First-principles data

crystal & space group & case & functional & remark & result & measured \\
\hline
orthorhombic GeSe & - & 2D sheet, 3 monolayers & rev-vdW-DF2 & - & cleavage energy 0.5 J m-2 & - \\
FePtSi4 & R-3m & (11-20) surface, 7.6 Å film & GGA-PBEsol & doubtful & average distance from each atom to its closest neighbor 2.295 Å; vertical distance between the film's topmost and bottommost nuclei 5.846 Å; shortest interatomic contact 2.251 Å & - \\
BaCu$_{2}$PAs & I4mm, no. 107 & - & r²SCAN & doubtful: it includes the strain energy of another functional's geometry & E$_{f}$ -0.6 eV atom⁻¹ & - \\
ordered Sb$_{2}$Te$_{1.5}$Se$_{1.5}$ & P1, no. 1 & neutral Se vacancy (V$_{Se}$) (site 3 of 3), relative to the pure elements, supercell of 30 atoms & vdW-DF-C09 & doubtful: it includes the strain energy of another functional's geometry & formation energy 1.9 eV & - \\
TaWN$_{2}$(11$\bar{2}$0) surface & P3m1, no. 156 & d$_{slab}$ = 7.6 Å & GGA-PBEsol & - & density of electronic states g(E) within roughly 0.2 eV on either side of the Fermi level 0.444 states/eV per atom & - \\
ZnTlGaO4 & R3m & - & WC & - & theoretical E$_{g}$ 0.3 eV & - \\
ordered Mg$_{0.5}$Zn$_{0.5}$O(11$\bar{2}$0) surface & P3m1, no. 156 & d$_{slab}$ = 6.6 Å & HSE06@PBE & - & theoretical direct band gap 3.923 eV & Mg0.5Zn0.5O (alloy, P63mc): band gap 4.5 eV (film) \\
TiMo$_{2}$S$_{4}$(010) surface & C2/m, no. 12 & d$_{slab}$ = 6.3 Å & GGA-PBEsol & - & density of electronic states g(E) within roughly 0.2 eV on either side of the Fermi level 0.814 states/eV per atom & - \\
GaN(10$\bar{1}$0) surface & - & d$_{slab}$ = 8.4 Å & GGA-PBEsol & - & ionization potential (IP) 5.7 eV & GaN (P63mc): ionisation energy 7.5 eV (p-type; sum of electron affinity and band gap) \\
In$_{4}$Ga$_{4}$As$_{4}$Bi$_{3}$Sb & R3m, no. 160 & - & GGA-PBEsol & doubtful & VRH shear modulus G 14.54 GPa; Young's modulus (Voigt–Reuss–Hill average) 39.69 GPa; c$_{11}$ 68.15 GPa; c$_{12}$ 51.45 GPa; c$_{13}$ 27.28 GPa; c$_{33}$ 92.43 GPa & - \\
ordered Ba$_{0.5}$Ca$_{0.5}$TiO$_{3}$ & P4/mmm, no. 123 & - & MACE-MPA-0 (machine-learned potential) & - & atomic volume 12 Å³ per atom & - \\
Y$_{2}$Sc$_{3}$N$_{5}$ & Immm, no. 71 & - & GGA-PBEsol & - & bulk modulus B 191 GPa & - \\
ordered GaTe$_{0.5}$Se$_{0.5}$ & R3m, no. 160 & 2D sheet, layer number N = 1 & PBE+D3(BJ) & - & E$_{f}$ -0.3 eV atom⁻¹ & - \\
ordered Mg$_{0.25}$Zn$_{0.75}$Se & P$\bar{4}$3m, no. 215 & - & HSE06@PBE & - & theoretical E$_{g}$ 2.4 eV & - \\
ordered GaSe$_{0.5}$S$_{0.5}$ & P3m1, no. 156 & 2D sheet, 2 monolayers & PET-OMAD-S+D3(BJ) (machine-learned potential) & - & cleavage energy 0.5 J m-2 & - \\
NaTlO$_{2}$ & R$\bar{3}$m, no. 166 & neutral O vacancy (V$_{O}$), supercell of 28 atoms & GGA-PBEsol & - & average displacement of first-nearest-neighbor atoms away from the defect site 0.055 Å; largest displacement of a host atom 0.131 Å & - \\
CdO(110) surface & F$\bar{4}$3m, no. 216 & d$_{slab}$ = 9.0 Å & GGA-PBEsol & - & ionization potential (IP) 5.7 eV & - \\
ordered InAs$_{0.25}$Sb$_{0.75}$ & Amm2, no. 38 & - & revPBE+D3(BJ) & - & theoretical E$_{gap}$ (HOMO-LUMO) 0.000 eV & - \\
GeSi$_{4}$C(010) surface & Imm2, no. 44 & d$_{slab}$ = 5.4 Å & SevenNet-0 (machine-learned potential) & - & E$_{surf}$ 0.9 J m-2 & - \\
TaAs & - & thin (100)-oriented layer, ≈9 Å thick, As → Si substitution at the outermost As sites & GGA-PBE & - & density of electronic states g(E) within roughly 0.2 eV on either side of the Fermi level 0.684 states/eV per atom & - \\
NbMoS$_{4}$ & P$\bar{6}$m2, no. 187 & - & PBE+D3(BJ) & - & unit-cell parameter a 3.225 Å; length of lattice vector c 11.96 Å & - \\
YAlO$_{3}$ & Imma, no. 74 & neutral Al-on-Y antisite (Al$_{Y}$), supercell of 40 atoms & TPSS & - & theoretical largest energy gap near the Fermi level 4.444 eV; theoretical E$_{gap}$ (HOMO-LUMO) 4.444 eV & - \\
ordered Sn$_{0.5}$Ge$_{0.5}$O$_{2}$ & Cmmm, no. 65 & - & SevenNet-l3i5 (machine-learned potential) & - & atomic volume 11 Å³ per atom & - \\
ordered KCl$_{0.5}$I$_{0.5}$(11$\bar{2}$0) surface & R$\bar{3}$m, no. 166 & d$_{slab}$ = 4.5 Å & HSE06@PBE & - & electron affinity 1.4 eV & - \\
Zn$_{3}$AlGaO$_{6}$ & Pm, no. 6 & - & GGA-PBE & - & average distance between Ga and its 5 nearest neighbours 2.016 Å; average distance between Al and its 5 nearest neighbours 1.948 Å & - \\
delta-Al$_{3}$Ni$_{2}$ & - & Ga substituting for Al (Ga$_{Al}$) (6-fold site), sublattice concentration 1/18 & GGA-PBEsol & - & density of electronic states g(E) within roughly 0.4 eV on either side of the Fermi level 0.291 states/eV per atom & - \\
ordered BaZr$_{0.5}$Ti$_{0.5}$O$_{3}$ & Fm$\bar{3}$m, no. 225 & neutral Ba vacancy (V$_{Ba}$), supercell of 40 atoms & GGA-PBEsol & - & average displacement of first-nearest-neighbor atoms away from the defect site 0.073 Å; largest displacement of a host atom 0.075 Å & - \\
Ti$_{2}$CN(11$\bar{2}$0) surface & R$\bar{3}$m, no. 166 & d$_{slab}$ = 6.0 Å & LDA & - & E$_{surf}$ 3.7 J m-2 & - \\
beta-MgCl2 & P-3m1 & sheet, 4 layers & rVV10 & - & theoretical direct band gap 5.532 eV & bulk MgCl2 (R-3m): band gap 9.2 eV \\
NaLiTaNbO6 & R3 & - & HSEsol & - & theoretical largest energy gap near the Fermi level 5.748 eV; theoretical E$_{gap}$ (HOMO-LUMO) 5.748 eV & - \\
InSb & - & thin (100)-oriented layer, ≈12 Å thick, Sb → As substitution at the outermost Sb sites & GGA-PBE & - & theoretical E$_{g}$ 0.0 eV & - \\
hexagonal GaS & - & - & HSE & - & theoretical E$_{g}$ 2.3 eV & band gap 2.5 eV \\